Computed values

With HSE06, we obtain for SrCuCrS3 (space group P2_1/m, #11) (spins 90° spiral) a magnetic moment per atom of 0.00 μB per atom.
Calculations on CaFeOSe (space group P2_1, #4) with r²SCAN yield a magnetic moment per atom of 0.00 μB per atom.
Calculations on dicobalt boride (space group P6_3/mmc, #194) with HSE06 yield a magnetic moment per atom of 0.93 μB per atom. As measured, Co2B (I4/mcm) has a saturation moment per atom of 0.5222 μB (single crystal, easy-axis spontaneous magnetization from Arrott-Belov plots).
Calculations on VPd6Au2 (space group C2/m, #12) (+4.5% shear strain between [001] and [010]) with HSE06 yield a magnetic moment per atom of 0.22 μB per atom.